DFT results

## CuGaSe2 in No. 21
DFT-HSE06 results
computed least direct gap: 1.23 eV
density: 5.46 g/cm³
experiment: CuGaSe2 (I-42d): band gap = 1.7 eV (experimental value quoted from Samanta); CuGaSe2 (chalcopyrite, I-42d): density = 5.56 g/cm³

## Sc2Ni3Be14 in No. 166
DFT-PBE results
magnetic moment: 0.00 μB per atom

## Zn3As2 in No. 137
DFT-HSE06 results
formation energy: -0.20 eV per atom
experiment: Zn3As2 (phase not stated): formation enthalpy = -133.89 kJ/mol (single crystal, 298.15 K)

## NaNH2 in No. 82
DFT-r2SCAN results
magnetic moment: 0.00 μB per atom

## Hf2TaB6 in No. 194
DFT-r2SCAN results
bulk modulus: 276 GPa

## Ta2CN2 in No. 164
DFT-HSE06 results
computed band gap: 1.16 eV

## Mo2PtB2 in Immm
DFT-PBE results
shear modulus: 102 GPa
Young's modulus: 274 GPa

## Pd5Cu3 in Im-3m
DFT-r2SCAN results
formation energy: -0.06 eV per atom